Simulation summary

* ω-Nb [P6/mmm]: DFT (PBE) mean Fermi velocity 4.497 10⁵ m/s
* CoPtSi2 [P21, #4]: MACE-MPA-0 (machine-learned potential) bulk modulus 207 GPa
* HfVO4 [Pc, #7], spin-restricted: r2SCAN meta-GGA (remark: doubtful) density of states within about 0.4 eV of the Fermi level 0.535 states/eV per atom
* BaIr2B2 [I4/mmm, #139]: DFT (PBE) density of states within about 0.2 eV of the Fermi level 0.253 states/eV per atom
* TaN [P63/mmc]: MACE-MPA-0 (machine-learned potential) lowest optical phonon at the zone centre (negative if imaginary) 107.3 cm⁻¹
* beta-Cu2P2O7 [C2/m], -0.5% biaxial strain in the (100) plane: CHGNet 0.3.0 (machine-learned potential) (remark: not the ground state) volume 11.4 Å³ per atom [expt.: unstrained Cu2P2O7 (C2/m): volume = 10.91 Å³/atom (diffraction)]
* GeSi2C2Sn [P3m1, #156], +3.6% (0001) biaxial strain: DFT (PBEsol) volume 16.3 Å³ per atom
* Ag3VO4 [C2/c], -0.75% biaxial strain in the (001) plane: PET-OMAD-S+D3(BJ) (machine-learned potential) volume 13.3 Å³ per atom [expt.: unstrained Ag3VO4 (C2/c): volume = 14.58 Å³/atom (100 K, diffraction)]